Na₃LiB₄C₄ in P-6m2 was studied in PBEsol (remark: doubtful: the cell and its end members may not have kept one structure), where its excess enthalpy over a mechanical mixture of P-6m2 NaBC and P-6m2 LiBC equals 25.05 meV/atom.

Within HSEsol, the (010) surface of Ti₂WCo₃Ge₃ in Amm2 (film thickness 10.5 Å) (remark: doubtful: the cells may be in different spin or electronic states, so their differences needn't come from the stated change) is found to have a DOS within ~0.2 eV of EF of 0.190 states/eV per atom, a spin polarization around the Fermi energy of 10.06 % and a maximum site-projected spin moment of 1.874 μB.

The (010) surface of FeCoPt₂ in Cm (film thickness 6.7 Å) was studied in SevenNet-l3i5 (machine-learned potential), where its surface energy γ equals 1.99 J m-2.

Within r2SCAN, Sc incorporated on the Ga sublattice in α-GaN (1 out of 18) is found to have a median optical excitation energy of 7.901 eV.

Within r2SCAN+rVV10, neutral Ni on the Ag site in NiAgS₄ in P2/c (supercell of 24 atoms) is found to have a DOS within ~0.4 eV of EF of 0.482 states/eV per atom.

Within HSE06, Y incorporated on the Ca sublattice (18-fold site) in Ca₃Mg₇In₄ in P-1 (1 out of 6) is found to have a DOS within ~0.4 eV of EF of 0.371 states/eV per atom.

Re substituting for Mg in chalcopyrite MgSiAs2 in I-42d (1 in 16) was studied in RS-DDH (remark: doubtful), where its computed widest DOS gap near the Fermi level EF equals 0.543 eV and its computed energy gap between occupied and unoccupied states equals 0.543 eV. As measured, undoped MgSiAs2 (I-42d) has a band gap of 1.83 eV.

An isolated sheet of ErSCl in Pmmn (1 monolayer) was studied in rVV10, where its magnetic moment per atom equals 1.00 μ_B/atom.